Computed values

orthorhombic CrKPO$_4$ (space group Pmn2$_1$) by r²SCAN (remark: the magnetic order is undecided) -> largest site-resolved magnetic moment 3.10 Bohr magnetons, net magnetization 0.44 T, energy by which FM order is favored over the best competing order 0.0 meV per magnetic atom
Li7ZnSi (space group P-3m1) by GGA-PBE -> V/N 15.7 Å³ per atom
HfMnFe4 (space group F-43m) by r²SCAN -> total magnetic moment per atom 1.92 μB per atom
tetragonal TiLaRbO$_4$ (space group P4/nmm) by HSE -> V/N 14.8 Å³ per atom
trigonal Eu$_2$O$_2$Br (space group P$\bar{3}$m1) by r²SCAN (remark: the magnetic order is undecided) -> total magnetic moment per atom 2.60 μB per atom
orthorhombic CoYSi (space group Pnma) by r²SCAN -> calculated bandgap 0.00 eV
orthorhombic UY$_2$N$_3$ (space group Immm) by r²SCAN -> largest site-resolved magnetic moment 1.52 Bohr magnetons, net magnetization 0.00 T, absolute spin polarisation at the Fermi level 0.0 %, energy by which FM order is favored over the best competing order -44 meV per magnetic atom
monoclinic CrSb$_3$O$_6$ (space group C2) by r²SCAN+U -> formation energy -1.41 eV per atom
tetragonal WTi$_2$Li$_2$OF$_{14}$ (space group I4$_1$/a) by r²SCAN+rVV10 -> formation energy -3.33 eV per atom
hexagonal ZnSrOS (space group P6$_3$mc) by r²SCAN -> V/N 19.2 Å³ per atom
cubic MoMn$_3$N$_4$ (space group P$\bar{4}$3m) by r²SCAN -> V/N 12.2 Å³ per atom
Ba2B7O8N3 (space group C2) by r²SCAN -> compression modulus 71 GPa
U3CS2 (space group P-3m1) by r²SCAN (remark: metallic, and in good metals electrons carry most of the heat) -> average sound velocity v$_m$ 2.57 km/s, maximum speed of sound in any direction 4.64 km/s, slowest speed of sound in any crystal direction 1.98 km/s, longitudinal acoustic impedance of the polycrystalline aggregate 46.1 MRayl, Cahill–Watson–Pohl κ$_L$,min at T = 300 K 0.64 W m⁻¹ K⁻¹
trigonal HfLu$_2$H$_2$O$_4$ (space group P$\bar{3}$m1) by HSE -> calculated minimum direct band gap 4.87 eV
tetragonal Ni$_2$LaSi$_2$N (space group I4/mmm) by r²SCAN -> total magnetic moment per atom 0.00 μB per atom
trigonal PdBa$_2$H$_4$ (space group P3m1) by r²SCANh -> calculated minimum direct band gap 1.12 eV, mass density 5.26 g/cm3, E$_{hull}$ (compound itself excluded from the hull) 179 meV/atom
LiCoBO3 (space group P-1) by PBE0 -> bandgap calculated with the PBE0 hybrid functional 5.50 eV
Mg2Rh2Zn3Pb (space group P63/mmc), no spin by r²SCAN -> mass density 7.60 g/cm3, cohesion energy 2.91 eV per atom, density of states at the Fermi level 0.431 per eV per atom
orthorhombic IrOsCe (space group Imma) by r²SCAN -> V/N 18.2 Å³ per atom
Ir3Ge7 (space group Im-3m), no spin by r²SCAN -> mass density 10.93 g/cm3, cohesion energy 5.08 eV per atom, density of states at the Fermi level 0.066 per eV per atom
tetragonal NiNa$_3$H$_5$ (space group P4/nmm) by GGA-PBE -> V/N 11.3 Å³ per atom
tetragonal CdBiO$_2$I (space group I4mm) by r²SCAN+rVV10 -> calculated bandgap 2.13 eV; vs observed: CdBiO2I (alloy, I4/mmm): band gap 2.52 eV (nanostructure, optical absorption edge)
monoclinic VCrAlO$_7$ (space group P2$_1$/c) by r²SCAN -> mass density 3.22 g/cm3, E$_{hull}$ (compound itself excluded from the hull) 46 meV/atom, cohesion energy 5.50 eV per atom
tetragonal KF$_2$ (space group I4/mcm) by PBE0 -> total magnetic moment per atom 0.33 μB per atom